First-principles data

Task: estimate the r2SCAN meta-GGA result for Mo substituting for Mn in β-Mn<sub>3</sub>Al<sub>9</sub>Si (1 out of 6) (remark: doubtful: the moment doesn't fit the electron count, so bands are partly filled on this k-mesh).
Answer: calculated E<sub>LUMO</sub> − E<sub>HOMO</sub> 0.000 eV

Task: estimate the HSEsol result for NbCrP (P31m) (remark: doubtful: a missing or small moment may come from starting with too little spin, or none).
Answer: largest single-site spin moment (m<sub>max</sub>) 0.010 μ_B

Q: What does r2SCAN meta-GGA give for a neutral Ta vacancy defect in TaW<sub>4</sub>Ir<sub>5</sub> (P4/mmm) (periodic cell with 40 atoms)?
A: The mean outward displacement of first-shell atoms from the defect site is -0.042 Å and the largest atomic shift in the host crystal is 0.118 Å.

Task: estimate the MACE-MPA-0 (machine-learned potential) result for La<sub>4</sub>InTe<sub>3</sub> (I4/mmm).
Answer: lowest zone-center optical phonon frequency (negative if imaginary) 50.50 cm^-1

Q: What does r2SCAN meta-GGA give for a (11-20) slab of Mo<sub>2</sub>CoNiSi<sub>2</sub> (R3m) (5.8 Å thick)?
A: The ⟨d<sub>NN</sub>⟩ is 2.329 Å, the separation of the film's two opposite outermost atomic planes is 4.068 Å and the minimum distance between any two atoms is 2.238 Å.

Q: What does r²SCAN+rVV10 give for a (101) slab of AgCuGa<sub>4</sub> (P4/mmm) (13.7 Å thick) (remark: doubtful: it includes the strain energy of another functional's geometry)?
A: The surface formation energy is 1.03 J/m^2.

Task: estimate the r2SCAN meta-GGA result for Fe4Co4Si3Ge (Pm).
Answer: mass per unit volume 7.542 g/cm³, ⟨d<sub>NN</sub>⟩ 2.352 Å, cell parameter a 4.908 Å, unit-cell parameter b 3.854 Å, c-axis length 7.170 Å and interaxial angle β in the conventional cell 90.70 degrees

Task: estimate the optB88-vdW result for a (010) slab of FeIr<sub>4</sub>Rh<sub>3</sub> (C2/m) (5.4 Å thick).
Answer: total magnetic moment per atom 0.35 μB per atom

Task: estimate the DFT (PBEsol) result for a neutral Pd vacancy defect in BaPd<sub>2</sub>Ga (Pmmn) (periodic cell with 32 atoms).
Answer: near-Fermi-level density of states (DOS, window half-width ≈ 0.4 eV) 0.403 states/eV per atom

Task: estimate the r2SCAN meta-GGA result for La<sub>5</sub>In<sub>2</sub>As (I4/mcm).
Answer: cell parameter a 8.798 Å and c-axis length 12.73 Å

Measurements on NbC (Fm-3m) find a volume of 11.16 Å³/atom (diffraction).
Q: What does DFT (PBEsol) give for rocksalt NbC?
A: The cell volume per atom is 11.0 Å³/atom.

Q: What does MVS give for neutral antisite La on the Y sublattice in LaYSbO<sub>2</sub> (I4mm) (periodic cell with 25 atoms)?
A: The near-Fermi-level density of states (DOS, window half-width ≈ 0.4 eV) is 0.159 states/eV per atom.

Q: What does DFT (PBEsol) give for a (100) slab of Ti<sub>2</sub>VGe<sub>2</sub> (P4/mbm) (13.1 Å thick)?
A: The near-Fermi-level density of states (DOS, window half-width ≈ 0.2 eV) is 0.726 states/eV per atom, the spin polarisation near the Fermi level is -9.94 % and the largest single-site spin moment (m<sub>max</sub>) is 1.154 μ_B.

Q: What does DFT (PBEsol) give for a (010) slab of V<sub>2</sub>Ti<sub>2</sub>O<sub>7</sub> (P-1) (5.0 Å thick)?
A: The electron work function is 4.89 eV.

Q: What does DFT (PBEsol) give for a neutral Ni-on-Pd antisite (next to 6 Ni and 6 Pd) in Pd3Ni2 (C2/c) (30-atom cell, Pd-rich)?
A: The E<sub>form</sub> is -0.04 eV.

Task: estimate the r²SCAN+D3(BJ)-ATM result for a neutral C interstitial in Ti<sub>3</sub>Pd<sub>5</sub> (Ibam) (periodic cell with 32 atoms).
Answer: near-Fermi-level density of states (DOS, window half-width ≈ 0.4 eV) 0.680 states/eV per atom

Task: estimate the r2SCAN meta-GGA result for a neutral He interstitial in CaAg<sub>5</sub>In (I-4m2) (28-atom cell, μ<sub>i</sub> = μ<sub>i</sub>(pure element)).
Answer: E<sub>form</sub> 1.62 eV

Task: estimate the optB88-vdW result for neutral antisite Ni on the Sb sublattice (5-fold site) in La<sub>2</sub>Pd<sub>4</sub>NiSb<sub>3</sub> (P-4m2) (periodic cell with 30 atoms).
Answer: near-Fermi-level density of states (DOS, window half-width ≈ 0.4 eV) 0.871 states/eV per atom

Task: estimate the r²SCAN+rVV10 result for a (11-20) slab of RuNi<sub>2</sub>Cu (R3m) (7.7 Å thick).
Answer: electron work function 4.32 eV

Task: estimate the optB86b-vdW result for Ge substituting for Se (next to 2 Ti and 1 Zr) in ordered Zr<sub>0.5</sub>Ti<sub>0.5</sub>Se<sub>2</sub> (P2/m) (1 out of 16).
Answer: near-Fermi-level density of states (DOS, window half-width ≈ 0.4 eV) 0.400 states/eV per atom

Task: estimate the HSE06 hybrid DFT result for MgScCu<sub>4</sub> (F-43m).
Answer: near-Fermi-level density of states (DOS, window half-width ≈ 0.4 eV) 0.366 states/eV per atom

Task: estimate the r²SCAN+SOC result for a (11-20) slab of ordered W<sub>0.75</sub>Mo<sub>0.25</sub>C (P-6m2) (4.3 Å thick).
Answer: near-Fermi-level density of states (DOS, window half-width ≈ 0.2 eV) 0.631 states/eV per atom

Task: estimate the r²SCAN+D3(BJ) result for neutral antisite Ti on the Hf sublattice (site 2 of 3) in ordered Hf<sub>0.75</sub>Ti<sub>0.25</sub>S<sub>0.25</sub>Se<sub>1.75</sub> (P3m1) (periodic cell with 36 atoms).
Answer: calculated largest energy gap near the Fermi level 0.227 eV and calculated E<sub>LUMO</sub> − E<sub>HOMO</sub> 0.227 eV

Q: What does HSE06 hybrid DFT give for scheelite-type ZrGeO<sub>4</sub>?
A: The polycrystalline shear modulus in the Voigt-Reuss-Hill approximation is 99.55 GPa, the E<sub>VRH</sub> is 261.2 GPa, the single-crystal elastic constant C11 is 429.7 GPa, the single-crystal elastic constant C12 is 181.9 GPa, the single-crystal elastic constant C13 is 141.0 GPa and the single-crystal elastic constant C33 is 323.9 GPa.